Within WC, MgZn2S3 in I-4m2 is found to have a calculated largest E$_g$ near the Fermi energy of 2.363 eV and a calculated HOMO-LUMO gap of 2.363 eV. Indium-site cadmium (Cd$_{\mathrm{In}}$) in rhombohedral ordered In$_{0.5}$Ga$_{0.5}$P in R$\bar{3}$m (substituted fraction x = 1/8) was studied in B3PW91, where its calculated largest E$_g$ near the Fermi energy equals 0.316 eV and its calculated HOMO-LUMO gap equals 0.000 eV. Experiment gives undoped In0.5Ga0.5P (alloy, F-43m) a band gap of 1.9 eV (298 K, direct, random alloy (disordered Ga/In)). orthorhombic KLaTi$_2$O$_6$ in Imm2 was studied in r2SCAN+D3(BJ), where its calculated largest E$_g$ near the Fermi energy equals 2.397 eV and its calculated HOMO-LUMO gap equals 2.397 eV. A neutral Mg vacancy (site 1 of 2) in Mg2Pb2SnS5 in R3m (30-atom cell) was studied in GGA-PBEsol, where its calculated largest E$_g$ near the Fermi energy equals 0.652 eV and its calculated HOMO-LUMO gap equals 0.099 eV. Within WC, gallium-site tin (Sn$_{\mathrm{Ga}}$) (site 2 of 5) in monoclinic In$_2$Ga$_5$P$_4$As$_3$ in Cm (substituted fraction x = 1/10) is found to have a calculated largest E$_g$ near the Fermi energy of 0.503 eV and a calculated HOMO-LUMO gap of 0.000 eV. Vanadium-site ruthenium (Ru$_{\mathrm{V}}$) in kagome-staircase nickel orthovanadate (substituted fraction x = 1/4) was studied in HSE, where its calculated largest E$_g$ near the Fermi energy equals 1.544 eV, its calculated HOMO-LUMO gap equals 1.544 eV, its net μ$_{spin}$ per cell equals 11 μ_B and its largest local spin magnetic moment μ$_{spin}$ equals 1.729 μ_B. Experimentally, undoped Ni3V2O8 (Kagome staircase, Cmce) has a band gap of 2.29 eV (single crystal, 300 K, optical absorption). Within HSE, AgAlSSe in I212121 is found to have a calculated largest E$_g$ near the Fermi energy of 2.667 eV and a calculated HOMO-LUMO gap of 2.667 eV. Zn substituting for Ag in delafossite AgAlO2 in R-3m (1 in 7) was studied in HSE, where its calculated largest E$_g$ near the Fermi energy equals 1.787 eV and its calculated HOMO-LUMO gap equals 0.000 eV. In experiments on undoped AgAlO2 (3-layer polytype, R-3m), the band gap is 3.2 eV (powder, diffuse reflectance).